DFT results

LiH (lithium hydride) (space group Fm-3m, #225) by r2SCAN+D3(BJ) → computed smallest direct gap 3.600 eV
potassium zinc antimonide (KZnSb) (space group P-6m2, #187) by PBEsol → volume 30.9 Å³ per atom; vs experiment: KZnSb (P63/mmc): volume = 31.24 Å³/atom (diffraction)
CaMg2N2 (space group P-3m1) by PBEsol → elastic constant C13 56.02 GPa, elastic constant C33 175.1 GPa, elastic constant C44 92.98 GPa, Poisson's ratio (Hill average) 0.210, longitudinal speed of sound in a polycrystal 8.430 km/s, transverse speed of sound in a polycrystal 5.109 km/s
Ti<sub>2</sub>CuGa intermetallic (space group P4/mmm, #123) by PBE → volume 15.0 Å³ per atom
TiCd intermetallic (space group P4/nmm, #129), +1% biaxial strain in the (001) plane by PBEsol → computed band gap 0.00 eV
Ti<sub>4</sub>CN<sub>3</sub> (space group P4/mmm, #123) by PBEsol → phonon-limited resistivity at 300 K 16.7 μΩ cm
antifluorite disodium oxide by PBEsol → lowest optical phonon at the zone centre (negative if imaginary) 239.2 cm⁻¹, mean lattice thermal conductivity at 300 K 7.973 W/(m K), mean lattice thermal conductivity at 300 K with a single isotope of each element 7.974 W/(m K)
Pt (platinum), -2.4% uniaxial strain along [110] by PBE → density of states within about 0.2 eV of the Fermi level 1.735 states/eV per atom, mean Fermi velocity 4.384 10⁵ m/s, Drude plasma energy (mean over directions) 8.967 eV, resistivity times mean free path, ρλ (mean over directions) 3.517 10⁻¹⁶ Ω m²; vs experiment: unstrained Pt (Fm-3m): plasma energy = 5.15 eV (Drude fit by eye to infrared optical constants)
Ti3Al (space group P63/mmc), at 1.5 GPa by PBEsol → lowest optical phonon at the zone centre (negative if imaginary) 143.0 cm⁻¹
wurtzite CdS (space group P63mc) by GW (G0W0@PBEsol) → computed smallest direct gap 1.984 eV; vs experiment: band gap = 2.4 eV (bulk)
wurtzite zinc telluride, at 4.5 GPa by PET-OMAD-S (machine-learned potential) → shear modulus (Hill average) 23.38 GPa, Young's modulus (Hill average) 63.12 GPa, elastic constant C11 103.2 GPa, elastic constant C12 58.88 GPa, elastic constant C13 45.91 GPa, elastic constant C33 123.4 GPa; vs experiment: ZnTe (F-43m) at ambient pressure: shear modulus = 23.5 GPa, Young's modulus = 61.1 GPa
TiH<sub>2</sub> (titanium dihydride) (space group P4<sub>2</sub>/mnm, #136) by PBEsol → computed band gap 0.00 eV; vs experiment: TiH2 (Fm-3m): band gap = 0 eV (metallic, no gap)
AlSb (aluminum antimonide), -1.5% uniaxial strain along [110] by PBEsol → longitudinal speed of sound in a polycrystal 4.711 km/s, transverse speed of sound in a polycrystal 2.616 km/s, elastic Debye temperature 282.5 K; vs experiment: unstrained AlSb (F-43m): longitudinal speed of sound = 4.85 km/s (298 K), transverse speed of sound = 2.84 km/s; unstrained AlSb (zincblende, F-43m): Debye temperature = 292 K (300 K)
Al<sub>3</sub>AsSb<sub>2</sub> (space group P3m1, #156) by GW (G0W0@LDA) → computed band gap 0.77 eV
AlCu intermetallic (space group R-3m, #166) by PBEsol → density of states within about 0.2 eV of the Fermi level 0.311 states/eV per atom, mean Fermi velocity 9.468 10⁵ m/s, Drude plasma energy (mean over directions) 8.329 eV, Drude plasma energy (in the basal plane) 8.695 eV, Drude plasma energy (along c) 7.543 eV, resistivity times mean free path, ρλ (mean over directions) 7.474 10⁻¹⁶ Ω m²
rock-salt zirconium mononitride (space group Fm-3m, #225) by vdW-DF-cx → density of states within about 0.2 eV of the Fermi level 0.327 states/eV per atom, mean Fermi velocity 10.35 10⁵ m/s, Drude plasma energy (mean over directions) 8.916 eV, resistivity times mean free path, ρλ (mean over directions) 6.536 10⁻¹⁶ Ω m²; vs experiment: ZrN (Fm-3m): plasma energy = 7.35 eV (film, 295 K, Drude-Lorentz fit to published optical spectra)
cadmium mercury sulfide (CdHg<sub>3</sub>S<sub>4</sub>) (space group P-43m, #215) by PBEsol → shear modulus (Hill average) 16.19 GPa, Young's modulus (Hill average) 44.61 GPa, highest zone-centre vibration of the computed cell 278.2 cm⁻¹, energy of mixing from HgS and CdS in the F-43m structure 2.742 meV/atom, Poisson's ratio (Hill average) 0.378, longitudinal speed of sound in a polycrystal 3.455 km/s
TiTaAl<sub>2</sub> intermetallic (space group I4/mmm, #139) by PET-OMat-S (machine-learned potential) → bulk modulus 137 GPa
beryllium zinc selenide (BeZnSe<sub>2</sub>) (space group R3m, #160) by PBEsol → volume 19.6 Å³ per atom
hexagonal Ag2O (space group P-3m1) by LDA → volume 13.1 Å³ per atom; vs experiment: Ag2O (Pn-3m): volume = 17.50 Å³/atom (diffraction)
fluorite cadmium(II) fluoride (space group Fm-3m, #225), +2.4% biaxial strain in the (001) plane, other dimensions held by MS2 → energy relative to the unstrained cell 10.21 meV/atom, mean in-plane stress, positive in tension 5.499 GPa
Mg2Si (space group Fm-3m), -1% biaxial strain in the (110) plane by r2SCAN → energy relative to the unstrained cell 1.931 meV/atom, mean in-plane stress, positive in tension -1.492 GPa
gallium aluminum nitride (GaAl<sub>2</sub>N<sub>3</sub>) (space group P3m1, #156) by PBEsol → volume 10.8 Å³ per atom
WGeC<sub>2</sub> (space group P3m1, #156) by LDA → density of states within about 0.2 eV of the Fermi level 0.223 states/eV per atom, mean Fermi velocity 5.291 10⁵ m/s
rock-salt magnesium sulphide (space group Fm-3m, #225), -1% biaxial strain in the (001) plane by HSE06@PBE → computed band gap 3.86 eV
O3-NaRhO2 (space group R-3m) by PET-OMAD-S (machine-learned potential) → elastic constant C44 58.00 GPa, Poisson's ratio (Hill average) 0.272, longitudinal speed of sound in a polycrystal 5.918 km/s, transverse speed of sound in a polycrystal 3.313 km/s, elastic Debye temperature 497.5 K
CaPbF<sub>6</sub> (calcium hexafluoroplumbate) (space group Fm-3m, #225) by r2SCAN → formation energy -2.91 eV per atom
AlBPSb (space group P3m1), on the lattice of GaBPSb by GW (G0W0@PBEsol) → computed band gap 1.23 eV
VTiSi4 (space group F222) by PET-OMat-S (machine-learned potential) → volume 13.5 Å³ per atom
RbN<sub>3</sub> (rubidium azide) (space group P4/mmm, #123), +3% biaxial strain in the (100) plane by PBEsol → lowest optical phonon at the zone centre (negative if imaginary) 83.11 cm⁻¹
magnesium gold antimonide (MgAuSb) (space group F-43m, #216) by LDA (remark: doubtful) → density of states within about 0.4 eV of the Fermi level 0.168 states/eV per atom
Sc2InYN4 (space group R-3m) by PBEsol → computed band gap 0.64 eV